Germanium incorporated on the antimony sublattice (GeSb) in Zr5Ga2Sb (zirconium gallium antimonide) (space group Fmmm, #69) (1 in 4) was studied in r2SCAN, where its average DOS within approximately ±0.4 eV of the Fermi level equals 1.063 states/eV per atom.

Ga2AlPAs2 (010) (space group Imm2, #44) (4.0 Å film) was studied in vdW-DF2, where its conduction band minimum below the vacuum level equals 3.66 eV.

Barium incorporated on the strontium sublattice (BaSr) in SrSc2Te4 (strontium scandium telluride) (space group P2_1/m, #11) (1 in 4) was studied in BEEF-vdW (remark: doubtful: it includes the strain energy of another functional's geometry), where its energy of substitution equals -0.20 eV.

Within vdW-DF3-opt2, neutral antisite aluminum on the molybdenum sublattice (AlMo) (next to 12 Al) in WMo3Cu2Al10 intermetallic (space group Cmmm, #65) (32-atom cell, from the pure elements) (remark: doubtful: it includes the strain energy of another functional's geometry) is found to have an E_f of 2.13 eV.

Heusler MgNi2Sb was studied in rVV10 (remark: doubtful: it includes the strain energy of another functional's geometry), where its E_f equals -0.16 eV atom⁻¹.

Within HSE06, a neutral vacancy on the aluminum sublattice (VAl) in BaMnAl3 intermetallic (space group Pm-3m, #221) (40-atom cell) (remark: doubtful: the cells may be in different spin or electronic states, so their differences needn't come from the stated change) is found to have an average DOS within approximately ±0.4 eV of the Fermi level of 0.340 states/eV per atom.

Within TM, neutral antisite iridium on the scandium sublattice (IrSc) (11-fold site) in Sc4IrCo2 intermetallic (space group R-3m, #166) (28-atom cell, from the pure elements) (remark: doubtful: it includes the strain energy of another functional's geometry) is found to have an E_f of 0.28 eV.

A neutral Ar interstitial in RaThN2 (space group P63/mmc) (32-atom cell, from the pure elements) was studied in optPBE-vdW (remark: doubtful: it includes the strain energy of another functional's geometry), where its E_f equals 6.11 eV.

A neutral vacancy on the aluminum sublattice (VAl) in HfTiInAl intermetallic (space group P4mm, #99) (32-atom cell, from the pure elements) was studied in r2SCAN, where its E_f equals 3.23 eV.

Within HISS, the (010) face of NiAu5In4 intermetallic (space group C2/m, #12) (8.0 Å film) (remark: doubtful: it includes the strain energy of another functional's geometry) is found to have a specific surface energy of 0.74 J/m2.

Within PBEsol, TiCo intermetallic (space group Pnma, #62) is found to have a volume per atom of 12.8 A^3/atom.

Within HSE06, the (110) face of Mn2FeAs (manganese iron arsenide) (space group F-43m, #216) (4.0 Å film) is found to have an average DOS within approximately ±0.2 eV of the Fermi level of 0.266 states/eV per atom, a degree of spin polarisation around E_F of -55.66 % and a maximum atom-resolved spin moment of 4.189 Bohr magnetons.

Within r2SCAN, iridium incorporated on the platinum sublattice (IrPt) (site 1 of 5) in WPt14Pd intermetallic (space group P4/mmm, #123) (1 in 28) is found to have a unit cell dimension a of 5.576 angstrom, a lattice constant c of 7.827 angstrom, an average distance from the dopant site to its 12 nearest neighbors of 2.774 angstrom and a relative change in volume per atom of -0.231 %.

The (11-20) face of IrCo2 intermetallic (space group P-6m2, #187) (7.8 Å film) was studied in r2SCAN (remark: not the ground state), where its magnetic moment per atom equals 1.51 μB/atom.

La2Au3Al4Ge (lanthanum gold aluminum germanide) (space group C222, #21) was studied in r2SCAN, where its unit cell dimension a equals 6.292 angstrom, its lattice constant b equals 6.322 angstrom and its lattice constant c equals 10.40 angstrom.

A neutral vacancy on the silver sublattice (VAg) in K2NaAg3C6N6 (space group P-31m, #162) (36-atom cell, from the pure elements) was studied in r2SCAN, where its E_f equals 2.31 eV.

hexagonal perovskite Ba5Nb4O15 was studied in HSE06, where its unit cell dimension a equals 5.788 angstrom, its lattice constant c equals 11.81 angstrom, its volumetric mass density equals 6.293 g/cc, its average nearest-neighbor distance equals 2.086 angstrom and its Ba–neighbour distance averaged over the 12 closest atoms equals 2.911 angstrom. As measured, Ba5Nb4O15 (P-3m1) has a = 5.795, c = 11.788 Å (293 K, powder X-ray diffraction).

Within MS0, La3Ag2Al4 intermetallic (space group C2/m, #12) is found to have an average DOS within approximately ±0.2 eV of the Fermi level of 0.624 states/eV per atom.

Within SevenNet-0 (machine-learned potential), VMoMnFeAl (space group R3m, #160) is found to have a single-crystal elastic constant C44 of 26.67 GPa, a Voigt-Reuss-Hill Poisson ratio ν_VRH of 0.393, a longitudinal acoustic velocity (polycrystalline average) of 5.454 km s⁻¹, a transverse elastic wave velocity in the polycrystal of 2.286 km s⁻¹ and an elastic Debye temperature θ_D of 328.0 K.

Lead incorporated on the titanium sublattice (PbTi) in karrooite (MgTi2O5) (space group Cmcm, #63) (1 in 12) was studied in M08-HX, where its calculated largest gap near E_F equals 7.579 eV and its calculated highest occupied to lowest unoccupied eigenvalue gap equals 7.579 eV. When undoped MgTi2O5 (Cmcm) is measured, the band gap is 3.6 eV (298 K).

A neutral Se vacancy (next to 1 Ag and 1 Se) in CsAgSe4 (space group P212121) (24-atom cell) was studied in LDA, where its calculated largest gap near E_F equals 0.865 eV and its calculated highest occupied to lowest unoccupied eigenvalue gap equals 0.865 eV. In the lab, undoped CsAgSe4 (P212121) shows a band gap of 1.63 eV (optical diffuse reflectance).

A sheet of InSnSe3 (indium tin selenide) (space group P-31m, #162) (1 layer) was studied in HSE06+D3, where its conduction band minimum below the vacuum level equals 4.54 eV.

Lead incorporated on the aluminum sublattice (PbAl) in CoAl2 intermetallic (space group P4/mmm, #123) (1 in 16) was studied in r2SCAN, where its average DOS within approximately ±0.4 eV of the Fermi level equals 0.439 states/eV per atom.

In3Ga2PSb4 (010) (space group Imm2, #44) (8.8 Å film) was studied in PBEsol, where its ionization potential equals 4.46 eV.

The (001) face of IrRh2 intermetallic (space group I4_1/amd, #141) (11.4 Å film) was studied in r2SCAN, where its average nearest-neighbor distance equals 2.649 angstrom, its slab thickness d between the centres of the outermost atoms equals 9.413 angstrom and its minimum distance between any two atoms equals 2.619 angstrom.

Within HSE06, mercury incorporated on the cadmium sublattice (HgCd) (site 1 of 3) in MgCd3Zn2O6 (magnesium cadmium zinc oxide) (space group Cm, #8) (1 in 6) is found to have a calculated largest gap near E_F of 1.623 eV and a calculated highest occupied to lowest unoccupied eigenvalue gap of 1.623 eV.

Within r2SCAN, the (100) surface of ZrNbN (space group P4/nmm) (4.9 Å film) is found to have a specific surface energy of 2.42 J/m2.

Within OFR2, NaAg2AsO4 (space group I-42m) is found to have an electron effective mass m* of 0.28 mₑ.

KRbAsOF5 (space group Imm2) was studied in SevenNet-l3i5 (machine-learned potential), where its bulk modulus B equals 15 GPa.

Within HSE12, the (100) face of SrIn2I4 (strontium indium iodide) (space group C2/m, #12) (18.2 Å film) is found to have a conduction band minimum below the vacuum level of 2.91 eV.

Within r2SCAN, copper incorporated on the silver sublattice (CuAg) (4-fold site) in Ba2PdAg3Sb4 (barium palladium silver antimonide) (space group P-4m2, #115) (1 in 12) is found to have an energy of substitution of 0.03 eV.

Within mBEEF, CsRbOsO4 (space group I-4) (remark: doubtful: it includes the strain energy of another functional's geometry) is found to have an E_f of -1.49 eV atom⁻¹.